Calculated properties

crystal & space group & system & functional & remark & result & experimental value \\
\hline
PtCoNi2Si4 & Pm & - & revPBE & - & cell volume per atom 13.1 Å3/atom & - \\
ordered W0.5Mo0.5 & Cmmm & - & rSCAN & doubtful: it includes the strain energy of another functional's geometry & ΔE (vs. Ama2 phase) -97.24 meV atom⁻¹ & - \\
GaAlNP & P3m1 & -1% biaxial strain in the (0001) plane & DFT-PBE & - & cell volume per atom 15.5 Å3/atom & - \\
In2Ga3Al3N8 & Pm & -2% biaxial strain in the (001) plane & PET-OMat-S (machine-learned potential) & - & strain energy 11.11 meV atom⁻¹; average in-plane stress (tensile positive) -7.453 GPa & - \\
Au2HgSn & P-6m2 & at 0.5 GPa & PET-OMat-S (machine-learned potential) & - & cell volume per atom 23.6 Å3/atom & - \\
Rb2SiF6 (rubidium fluorosilicate) & Fm-3m & +1% uniaxial strain along [111], other dimensions held & PET-MAD-S 1.6 (machine-learned potential) & - & strain energy 0.195 meV atom⁻¹; uniaxial stress (tension positive) 0.373 GPa & - \\
1T-tin(IV) selenide & P-3m1 & - & PET-OMat-S+D3(BJ) (machine-learned potential) & - & cell volume per atom 25.7 Å3/atom & volume 25.74 Å³/atom (diffraction) \\
TeSe3 & Fmmm & - & LAK & doubtful: it includes the strain energy of another functional's geometry & formation energy per atom 0.35 eV atom⁻¹ & - \\
PbSi7 & Pm & - & DFT-PBEsol & - & cell volume per atom 21.9 Å3/atom & - \\
body-centered tetragonal zinc(II) oxide & - & - & PBE+D3 & doubtful: it includes the strain energy of another functional's geometry & energy relative to wurtzite 30.28 meV atom⁻¹ & - \\
NaBiTi2O6 (bismuth sodium titanate) & C2/m & - & DFT (LDA) & doubtful & me* 1.58 m0 & - \\
SnPb2Si3Ge6 & P31m & -1.6% biaxial strain in the (0001) plane & DFT-r2SCAN & without LO-TO splitting & maximum zone-center phonon frequency (no LO-TO splitting) 362 cm-1 & - \\
Mg2Zn3S4Se & R3m & on the lattice of Cd2Zn3S4Se & HSEsol & - & computed minimum direct band gap 2.599 eV & - \\
Ba2ZrTiO6 & Pmm2 & +1.5% uniaxial strain along [001] & DFT-PBEsol & - & computed band gap Eg 2.38 eV & unstrained Ba2ZrTiO6 (alloy, Pm-3m): band gap 3.3 eV (diffuse reflectance) \\
ordered Sc0.5In0.5N & R-3m & +4.5% uniaxial strain along [1-100] & HSE06+D3(BJ) & doubtful: it includes the strain energy of another functional's geometry & strain energy 45.20 meV atom⁻¹ & - \\
Pt5Pd3Si8 & Pm & +2% uniaxial strain along [001], other dimensions held & DFT-PBEsol & - & near-Fermi-level density of states (DOS, window half-width ≈ 0.4 eV) 0.270 states/eV per atom; strain energy 4.936 meV atom⁻¹; uniaxial stress (tension positive) 5.180 GPa & - \\